Calculated properties

- C49 HfSi2 [Cmcm]: LDA density of states within about 0.2 eV of the Fermi level 0.208 states/eV per atom
- InN₄ScY₂ [P2/m], -1.5% biaxial strain in the (010) plane: GGA-PBEsol lattice constant a 5.658 Å, lattice constant b 3.375 Å, lattice constant c 5.731 Å, density 6.375 g/cm³, mean distance to the nearest neighbour 2.310 Å, shortest distance from In to its first shell of neighbours 2.340 Å
- Ge₄NiRu [R-3m], -1% biaxial strain in the (10-10) plane: PET-OMAD-S (machine-learned potential) volume 15.7 Å³ per atom
- Cd₃CoS₂Se₂ [Amm2], spins ferromagnetic: RPBE net moment 0.38 μB per atom
- CaZrO2Se [P4/mmm]: MACE-MPA-0 (machine-learned potential) lowest optical phonon at the zone centre (negative if imaginary) -203.7 cm⁻¹
- geikielite (MgO₃Ti): GGA-PBE computed band gap 3.54 eV [measured: band gap = 3.7 eV (geikielite)]
- monoclinic wolframite NbO₄Sc, -2% biaxial strain in the (001) plane: r²SCAN lattice constant a 4.731 Å, lattice constant b 5.581 Å, lattice constant c 5.187 Å, density 4.897 g/cm³, mean distance to the nearest neighbour 1.938 Å, shortest distance from O to its first shell of neighbours 1.873 Å
- HfO₄Sn [Cmmm]: r²SCAN mean electronic relative permittivity 4.246
- N₂ScY [C2]: GGA-PBE volume 13.2 Å³ per atom
- InLi [R-3m]: r²SCAN volume 21.3 Å³ per atom [measured: InLi (Fd-3m): volume = 19.53 Å³/atom (diffraction)]
- BaO₆Ru₂Sr [Fm-3m]: GGA-PBEsol energy of formation -1.85 eV per atom
- YMg2 [P63/mmc]: GGA-PBE density of states within about 0.4 eV of the Fermi level 1.109 states/eV per atom
- Al₂InN₄Y [C2/m]: PET-OMAD-S (machine-learned potential) energy of formation -0.98 eV per atom
- BaO₆SrTi₂ [P4/mmm], +3.6% biaxial strain in the (110) plane: GGA-PBEsol mean electron mass 0.59 electron masses
- Y5AlN6 [P-6m2]: r²SCAN computed band gap 1.24 eV
- S₆Se₂SnW₃ [Pm], +3% biaxial strain in the (001) plane, other dimensions held: PBE+D3(BJ) density of states within about 0.4 eV of the Fermi level 0.185 states/eV per atom, energy relative to the unstrained cell 22.48 meV/atom, mean in-plane stress, positive in tension 5.941 GPa
- Co₂MnNi [Pmma], +2% uniaxial strain along [010]: GGA-PBE longest distance from Mn to its first shell of neighbours 2.529 Å, mean transverse strain -0.515 %
- NbP [P-6m2], -0.75% biaxial strain in the (10-10) plane: GGA-PBEsol volume 15.4 Å³ per atom
- Ge₅Sn [Imm2], +1.6% biaxial strain in the (100) plane: MACE-MPA-0 (machine-learned potential) energy relative to the unstrained cell 4.705 meV/atom, mean in-plane stress, positive in tension 1.825 GPa
- Co₂Ni₄Pd [R-3m], +2.4% biaxial strain in the (0001) plane, other dimensions held: GGA-PBE net moment 0.92 μB per atom
- O₂PbSSn [Amm2]: GGA-PBE density 7.344 g/cm³, mean distance to the nearest neighbour 2.314 Å, lattice constant a 5.128 Å, lattice constant b 5.866 Å, lattice constant c 5.863 Å, mean distance from the Sn site to its 2 nearest neighbours 2.067 Å
- VW [R-3m]: GGA-PBE density of states within about 0.2 eV of the Fermi level 1.113 states/eV per atom, mean Fermi velocity 4.473 10⁵ m/s, energy relative to the Cmmm structure 365.6 meV/atom
- O₁₀Ta₃V [Pm]: GGA-PBEsol (remark: doubtful) mean electron mass 2.42 electron masses
- BaCaCd₂O₄ [P4/mmm]: revPBE density of states within about 0.2 eV of the Fermi level 0.095 states/eV per atom